First-principles data

## Al2VO3(OH)3 (space group Pnma)
r2SCAN+U+rVV10 results
remark: the magnetic order is undecided
highest magnetic moment on any atom: 1.51 Bohr magnetons
net magnetization: 0.00 T
energy change from FM to the most stable non-FM ordering: -1 meV per magnetic atom

## gadolinium dicarbide (space group Cmcm)
r2SCAN meta-GGA results
highest magnetic moment on any atom: 6.92 Bohr magnetons
net magnetization: 0.00 T
magnitude of the spin polarization at the Fermi level: 0.0 %
energy change from FM to the most stable non-FM ordering: -6.8 meV per magnetic atom

## MgFeF6 (space group P-1)
r2SCANh results
highest magnetic moment on any atom: 3.23 Bohr magnetons
net magnetization: 0.00 T
energy change from FM to the most stable non-FM ordering: -2 meV per magnetic atom

## LiTiP2Se6 (space group R3)
r2SCAN+rVV10 results
remark: the magnetic order is undecided
highest magnetic moment on any atom: 0.78 Bohr magnetons
net magnetization: 0.05 T
energy change from FM to the most stable non-FM ordering: 0.2 meV per magnetic atom

## Na2BiRuO6 (space group R-3)
r2SCAN meta-GGA results
highest magnetic moment on any atom: 1.40 Bohr magnetons
net magnetization: 0.00 T

## AlCrSbO6 (space group P312)
r2SCAN+U results
highest magnetic moment on any atom: 1.74 Bohr magnetons
net magnetization: 0.00 T
energy change from FM to the most stable non-FM ordering: -4 meV per magnetic atom

## cubic perovskite NaOsO3
r2SCAN meta-GGA results
highest magnetic moment on any atom: 0.98 Bohr magnetons
net magnetization: 0.00 T
energy change from FM to the most stable non-FM ordering: -172 meV per magnetic atom
expt.: NaOsO3 (perovskite, Pnma): ordered moment 1 μB (for Os)

## Bi2MnFeO6 (space group Pc)
r2SCAN+U results
highest magnetic moment on any atom: 3.85 Bohr magnetons
net magnetization: 0.00 T
energy change from FM to the most stable non-FM ordering: -95.8 meV per magnetic atom

## Rb3CuF5 (space group Immm)
r2SCAN meta-GGA results
remark: the magnetic order is undecided
highest magnetic moment on any atom: 0.78 Bohr magnetons
net magnetization: 0.07 T
energy change from FM to the most stable non-FM ordering: 0.0 meV per magnetic atom

## K2MgCrF6 (space group P4_2/mmc)
r2SCAN+U results
highest magnetic moment on any atom: 3.14 Bohr magnetons
net magnetization: 0.34 T
energy change from FM to the most stable non-FM ordering: 3 meV per magnetic atom

## NiTi5N3 (space group P4/mmm)
r2SCAN meta-GGA results
highest magnetic moment on any atom: 0.66 Bohr magnetons
net magnetization: 0.28 T
magnitude of the spin polarization at the Fermi level: 11 %
energy change from FM to the most stable non-FM ordering: 11 meV per magnetic atom

## BaMnNiP2 (space group P4/nmm)
r2SCAN meta-GGA results
highest magnetic moment on any atom: 3.65 Bohr magnetons
net magnetization: 0.00 T
magnitude of the spin polarization at the Fermi level: 0.0 %
energy change from FM to the most stable non-FM ordering: -513 meV per magnetic atom